DFT results

[r2SCAN] Sr2PbZrO6 [Fm-3m], at 5 GPa: electron effective mass = 0.38 electron masses
[r2SCAN] rhombohedral CoNi3Si4 [R3] (remark: doubtful: it includes the strain energy of another functional's geometry): formation energy = -0.42 eV per atom
[PBE+U] LiGaV2O7 [C2]: largest spin moment on one atom = 0.000 μB
[PBEsol] trigonal LaYO3 [P3m1]: electron effective mass = 0.97 electron masses
[PBE0@PBE] Ca2SnZrO6 [Fm-3m]: calculated smallest direct gap = 6.189 eV
[r2SCAN+D3(BJ)] rhombohedral Sc2F3Br3 [R3] (remark: doubtful): hole mass (harmonic mean over directions) = 0.975 m_e
[r2SCAN] rock salt GaP [Fm-3m] (remark: doubtful: it includes the strain energy of another functional's geometry): formation energy = -0.02 eV per atom; vs experimental value: GaP (cubic, F-43m): formation enthalpy -102 kJ/mol
[vdW-DF-cx] orthorhombic NiCoPt2 [Cmmm], under biaxial strain of +2% in the (010) plane: calculated band gap = 0.00 eV
[PBEsol] ReCoP [Pnma]: density of states within about 0.4 eV of the Fermi level = 0.814 states/eV per atom
[LDA] tetragonal YLuN2 [P4/mmm]: lattice constant a = 3.350 Å, lattice constant c = 4.736 Å, density = 9.118 g/cm³, mean distance to the nearest neighbour = 2.368 Å
[r2SCAN] tetragonal InSb [P4/mmm]: volume = 28.8 Å³ per atom; vs experimental value: InSb (F-43m): volume 34.12 Å³/atom (diffraction)
[PBE] TiCrP4 [Pnnm]: largest spin moment on one atom = 1.090 μB
[PBEsol] monoclinic Nb2CN [Pm], (100) plane strained biaxially by -3%, remaining dimensions unchanged: calculated band gap = 0.00 eV
[PBE] tetragonal CsLiTeO4 [I-4]: electron effective mass = 0.77 electron masses
[LDA] orthorhombic HfZrSi2O8 [Pmm2]: electron effective mass = 0.40 electron masses
[BLYP] tetragonal BaCaMoWO8 [I-4]: formation energy = -2.79 eV per atom
[PET-OMAD-S (machine-learned potential)] orthorhombic In3BP2As2 [Pmm2]: formation energy = -0.01 eV per atom
[PBEsol] hexagonal TaVCo6 [P-6m2], under an applied pressure of 12 GPa: density of states within about 0.2 eV of the Fermi level = 0.865 states/eV per atom
[PBE] orthorhombic NbMo [Cmmm], under an applied pressure of 4 GPa: longest distance from Nb to its first shell of neighbours = 2.790 Å, change in volume = -1.783 %
[PBEsol] rhombohedral SbTe3 [R3m]: density = 6.994 g/cm³, mean distance to the nearest neighbour = 3.086 Å, lattice constant a = 4.110 Å, lattice constant c = 24.56 Å, mean distance from the Sb site to its 6 nearest neighbours = 3.061 Å
[PET-OMat-S (machine-learned potential)] monoclinic MnFe2Ni3 [C2/m], under biaxial strain of -1.5% in the (100) plane: volume = 11.2 Å³ per atom
[PBEsol] orthorhombic LiLaCdSb2 [Pmmm], under an applied pressure of 5 GPa: density of states within about 0.2 eV of the Fermi level = 0.368 states/eV per atom
[rev-vdW-DF2] cubic ZnMn2Te4 [Fd-3m], under biaxial strain of +1.6% in the (110) plane: density of states within about 0.4 eV of the Fermi level = 0.525 states/eV per atom, spin polarisation near the Fermi level = 33.62 %, largest spin moment on one atom = 3.758 μB
[r2SCAN] D019 V3Sn, under an applied pressure of 8 GPa: calculated band gap = 0.00 eV; vs experimental value: V3Sn (A15, Pm-3n) at ambient pressure: band gap 0 eV (a metal, no gap)